Computed values

Calculations on LaAlGe (P6/mmm) with hybrid DFT (HSE06) (remark: doubtful: it includes the strain energy of another functional's geometry) yield an E_f of -0.68 eV/atom.
Calculations on Sc₃Al₂N₅ (C2/m) with PET-MAD-S 1.6 (machine-learned potential) yield an E_f of -1.85 eV/atom.
Calculations on CaGa₆ (P4/mmm) with optPBE-vdW yield an E_f of -0.25 eV/atom.
Calculations on BaMgCd (P-6m2) with DFT (LDA) (remark: doubtful: it relaxed to a cell whose proportions differ from the given one's by over 8%) yield an E_f of -0.20 eV/atom.
When GeS2 (P21/c) is measured, the formation enthalpy is -125 kJ/mol (at 298 K, by fluorine bomb calorimetry). Calculations on GeS₂ (Pa-3) with MACE-MPA-0 (machine-learned potential) (remark: doubtful: it includes the strain energy of another functional's geometry) yield an E_f of 0.12 eV/atom.
With MACE-MPA-0 (machine-learned potential), we obtain for Sc₄N₂O₃ (C2/m) an E_f of -2.74 eV/atom.
Calculations on TaNbW₃ (I4mm) with DFT (r2SCAN) yield an E_f of -0.08 eV/atom.
Calculations on Sr₃Se₂Te (P-3m1) with PET-OMat-S+D3(BJ) (machine-learned potential) yield an E_f of -1.99 eV/atom.
Calculations on PtInF6 (C2/m) with hybrid DFT (HSE06) (remark: doubtful: it includes the strain energy of another functional's geometry) yield an E_f of -1.77 eV/atom.
Calculations on Mg₂BeZn₃Te₆ (P3m1) with r2SCAN+SOC yield an E_f of -0.66 eV/atom.
With DFT (r2SCAN), we obtain for Cd₃Mg₃S₄Se₂ (P3m1) an E_f of -1.18 eV/atom.
Calculations on RhCu2 (P-3m1) with rSCAN yield an E_f of 0.04 eV/atom.
With hybrid DFT (HSE06), we obtain for InGa₃PSb₃ (Pmm2) an E_f of -0.23 eV/atom.
With AM05, we obtain for MgZn₂SbAs (C2/m) (remark: doubtful: it includes the strain energy of another functional's geometry) an E_f of -0.17 eV/atom.
With WC, we obtain for CsTiO₆I (P312) (remark: doubtful: it includes the strain energy of another functional's geometry) an E_f of -1.53 eV/atom.
With DFT (r2SCAN), we obtain for ZrTiNi (P4/nmm) an E_f of -0.25 eV/atom.
With LAK, we obtain for Ca₂HfZrAs₄ (P2/m) (remark: doubtful: it includes the strain energy of another functional's geometry) an E_f of -1.23 eV/atom.
With hybrid DFT (HSE06), we obtain for Pt₃CuAl₂ (P4/mmm) an E_f of -0.93 eV/atom.
With DFT-PBEsol, we obtain for Pt3Cd (P4/mmm) an E_f of -0.13 eV/atom.
Calculations on LaRu (P63/mmc) with hybrid DFT (HSE06) yield an E_f of -0.30 eV/atom.
Calculations on ZrNi2Sb (P63/mmc) with DFT-PBEsol yield an E_f of -0.62 eV/atom.
Calculations on Ir₂B (Pnnm) with hybrid DFT (HSE06) yield an E_f of -0.13 eV/atom.
With r2SCAN+SOC, we obtain for TaMoSi₂As₂ (P4mm) an E_f of -0.41 eV/atom.
With SCAN+rVV10, we obtain for orthorhombic LaInO3 (Pnma) (remark: doubtful: it includes the strain energy of another functional's geometry) an E_f of -2.91 eV/atom.
With DFT-PBEsol, we obtain for LiThNSe (R-3m) an E_f of -1.71 eV/atom.
With DFT-PBEsol, we obtain for CuSiBiS (R3m) an E_f of -0.05 eV/atom.
With DFT-PBEsol, we obtain for Lu₂Ga₂P₂SbAs (P2) an E_f of -0.47 eV/atom.
With DFT (r2SCAN), we obtain for CsYS₂ (R-3m) an E_f of -2.18 eV/atom.
Calculations on Al₄Se₃STe₂ (C2) with DFT-PBEsol yield an E_f of -0.60 eV/atom.
Calculations on LiAl₂ (Fm-3m) with DFT (r2SCAN) yield an E_f of 0.23 eV/atom.
Calculations on W₂Mo₂Ge₃Si₅ (P4mm) with SevenNet-l3i5 (machine-learned potential) yield an E_f of -0.28 eV/atom.
With RPA@r2SCAN, we obtain for ScPdCuSn (F-43m) an E_f of -0.68 eV/atom.